Calculated properties

crystal; symmetry; system; experimental value; method; result
D03 Fe3Ga; Fm-3m; -; Fe3Ga (Pm-3m): volume = 12.67 Å³/atom (diffraction); MACE-MPA-0 (machine-learned potential); V/N 12.3 A^3/atom
β-tin nitride; -; -; -; PBEsol; V/N 16.6 A^3/atom
(010)-oriented Mo2W surface; Fmmm; 6.7-Å-thick slab; -; PBEsol; WF 4.86 eV
Pt2GeSi; Pmn21; -; -; PBEsol; formation energy -0.62 eV per atom